rhombohedral Sc₂Al₂C₃ in R-3m, #166 | DFT-HSE06 | computed least direct gap: 1.34 eV
tetragonal CuZnBeAlTe₄ in I-4, #82 | r²SCAN+rVV10 | computed least direct gap: 2.03 eV
cubic ScPtP in F-43m, #216 | DFT-HSE06 | computed least direct gap: 0.61 eV | computed band gap with spin-orbit coupling: 0.44 eV
tetragonal CuAlBPN₄ in I-4, #82 | DFT-r2SCAN | computed least direct gap: 2.89 eV
triclinic Na₂Sr₁₀Zn₁₂O₂₂(O₂) in P1, #1 | DFT-r2SCAN | computed least direct gap: 2.19 eV
Mg3B2N4 in Ccce | DFT-HSE06 | computed least direct gap: 4.28 eV
zinc silicate-II | DFT-HSE06 | computed least direct gap: 4.76 eV | density: 4.63 g/cm³ | energy above competing phases: 26 meV/atom [measured: Zn2SiO4 (willemite, R-3): band gap 5.4 eV, density 4 g/cm³ (specific gravity of mineral)]
monoclinic Rb₃LiO₂ in C2/m, #12 | DFT-r2SCAN | computed least direct gap: 1.41 eV
hexagonal MoPoTe in P6₃mc, #186 | DFT-HSE06 | computed least direct gap: 1.36 eV | computed band gap with spin-orbit coupling: 0.85 eV
tetragonal FeAlN₂ in I-42d, #122 | DFT-HSE06 | computed least direct gap: 3.46 eV
Ba2AgTaO5 in P4/mmm | DFT-HSE06 | computed least direct gap: 2.95 eV | computed band gap with spin-orbit coupling: 2.14 eV
BN in P63/mmc | HSE06+D3 | computed least direct gap: 5.51 eV | density: 2.17 g/cm³ | energy above competing phases: 41 meV/atom [measured: density 2.25 g/cm³ (graphite-like, crystal specific gravity); BN (hexagonal (h-BN), P63/mmc): smallest direct gap 6.45 eV (film, doped, 300 K, photocurrent excitation spectroscopy)]
triclinic Ti₄Sb₂Se₃S₈ in P-1, #2 | DFT-HSE06 | computed least direct gap: 0.66 eV | computed band gap with spin-orbit coupling: 0.62 eV
Be4CrN4 in P63mc | DFT-HSE06 | computed least direct gap: 1.61 eV
orthorhombic GdBiO₃ in Ama2, #40 | DFT-HSE06 | computed least direct gap: 2.74 eV [measured: GdBiO3 (fluorite-type cubic, Fm-3m): band gap 2.25 eV (powder, UV-Vis diffuse reflectance)]
orthorhombic SrAg₂SiSe₄ in I222, #23 | DFT-HSE06 | computed least direct gap: 1.34 eV
tetragonal CaSnTe₂ in P4/nmm, #129 | HSE06+D3 | computed least direct gap: 0.79 eV | computed band gap with spin-orbit coupling: 0.62 eV | density: 5.62 g/cm³ | energy above competing phases: 20 meV/atom
pyrochlore lanthanum hafnate | DFT-HSE06 | computed least direct gap: 5.96 eV | computed band gap with spin-orbit coupling: 5.87 eV | density: 7.95 g/cm³ | energy above competing phases: -66 meV/atom [measured: density 7.84 g/cm³ (pyrochlore); La2Hf2O7 (Fd-3m): band gap 5.6 eV (film, photoconductivity)]
monoclinic Be₂Si₂SbAs₃ in C2, #5 | DFT-HSE06 | computed least direct gap: 1.40 eV | computed band gap with spin-orbit coupling: 1.29 eV
orthorhombic Ac₃SbP₂ in Immm, #71 | DFT-HSE06 | computed least direct gap: 0.52 eV | computed band gap with spin-orbit coupling: 0.00 eV
orthorhombic Tl₃InO₆ in Ibca, #73 | DFT-HSE06 | computed least direct gap: 0.64 eV | computed band gap with spin-orbit coupling: 0.63 eV | density: 9.62 g/cm³ | energy above competing phases: 7 meV/atom
rhombohedral LuAl(BO₃)₂ in R-3, #148 | DFT-HSE06 | computed least direct gap: 7.87 eV | computed band gap with spin-orbit coupling: 7.74 eV
orthorhombic BaCaY₂F₁₀ in Cmc2₁, #36 | DFT-HSE06 | computed least direct gap: 8.98 eV
orthorhombic potassium superoxide (KO₂) in Immm, #71 | DFT-HSE06 | computed least direct gap: 2.30 eV